Calculated properties

Compound & Symmetry & Case & lab value & Theory & Remark & Result \\
\hline
beta-trisilicon tetranitride & - & - & volume = 10.39 Å³/atom (150 K, diffraction) & WC & - & volume 10.5 Å³ per atom \\
HfTiSn₂S₈ & C2/m & +4.5% [100]/[010] shear strain & - & r2SCAN & - & energy relative to the unstrained cell 4.655 meV/atom; shear stress 1.457 GPa \\
Ga₁₂PbSn & P4/mmm & P = 6 GPa & - & PBE & doubtful & density of states within about 0.4 eV of the Fermi level 0.495 states/eV per atom \\
Li₄AsH & I4₁/a & -1.5% strain applied along the [001] axis & - & AM05 & - & volume 14.9 Å³ per atom \\
AgZn2GaO4 & P2/m & +1.2% uniaxial strain along [001] & - & PET-OMat-S (machine-learned potential) & - & energy relative to the unstrained cell 0.580 meV/atom; uniaxial stress, positive in tension 1.349 GPa \\
KNa2AuO2 & Imm2 & - & KNa2AuO2 (Pnnm): volume = 18.71 Å³/atom (diffraction) & vdW-DF-C09 & - & volume 19.5 Å³ per atom \\
CuCo₂AlO₄ & C2/m & biaxially strained by +0.75% in the (001) plane & - & PBE & - & density of states within about 0.2 eV of the Fermi level 0.352 states/eV per atom; energy relative to the unstrained cell 1.201 meV/atom; mean in-plane stress, positive in tension 2.428 GPa \\
ordered CdS₀.₂₅Se₀.₇₅ & Cm & - & - & RPBE & doubtful: it includes the strain energy of another functional's geometry & energy of formation -0.62 eV per atom \\
ordered AlSb₀.₅As₀.₅ & P4̄m2 & - & - & PET-MAD-S 1.6 (machine-learned potential) & without LO-TO splitting & top optical phonon 357 cm⁻¹ \\
lanthanum aluminium oxide (LaAlO₃) & Imma & - & LaAlO3 (perovskite, R-3c): formation enthalpy = -1801.6 kJ/mol, or -3.7345 eV/atom (298 K) & PBEsol & - & energy of formation -3.41 eV per atom \\
L11 NiCu & - & P = 6 GPa & - & PBEsol & - & change in volume -2.790 % \\
hexagonal InGaO3 & P63/mmc & - & - & LAK & - & hole mass (harmonic mean over directions) 1.642 m_e \\
Zr3GeO8 & C2/m & on the lattice of Sn3GeO8 & - & PBEsol & - & mean distance to the nearest neighbour 1.960 Å; mean distance from the Zr site to its 6 nearest neighbours 2.073 Å \\
lithium zinc phosphide (LiZnP) & F4̄3m & +2.25% strain applied along the [110] axis & unstrained LiZnP (F-43m): volume = 16.08 Å³/atom (diffraction) & PBEsol & - & volume 15.4 Å³ per atom \\
alpha-manganous sulfate & - & - & - & LDA+U & doubtful & mean electron mass 1.79 electron masses \\
TiNiCuAl & P4mm & - & - & PBE & without LO-TO splitting & top optical phonon 287 cm⁻¹ \\